Calculated properties

[HISS+SOC] InSbCl6 (P312): calculated band gap = 4.0 eV
[non-SCC DFTB (tight binding)] α-quartz silica (P3221): volume = 12 Å³ per atom; vs experimental value: volume = 12.58 Å³/atom (diffraction)
[HSE06] BaBi2Al2O7 (R32), +1.5% biaxial strain in the (0001) plane: volume = 18 Å³ per atom
[HSE06] Cu3IrMg4 (P4/mmm): density of states within about 0.2 eV of the Fermi level = 0.320 states/eV per atom
[r²SCAN] Ga2BaS2Te2 (Cccm): highest zone-centre vibration of the computed cell = 355.4 cm⁻¹
[vdW-DF-C09] MgBa2S3 (P-3m1): hole mass (harmonic mean over directions) = 0.488 m_e
[HSE06] SrMgAsCl (R3m): calculated band gap = 2.3 eV
[PBEsol] Fe2SrF6 (P-31m): magnetic moment = 0.9 μB per atom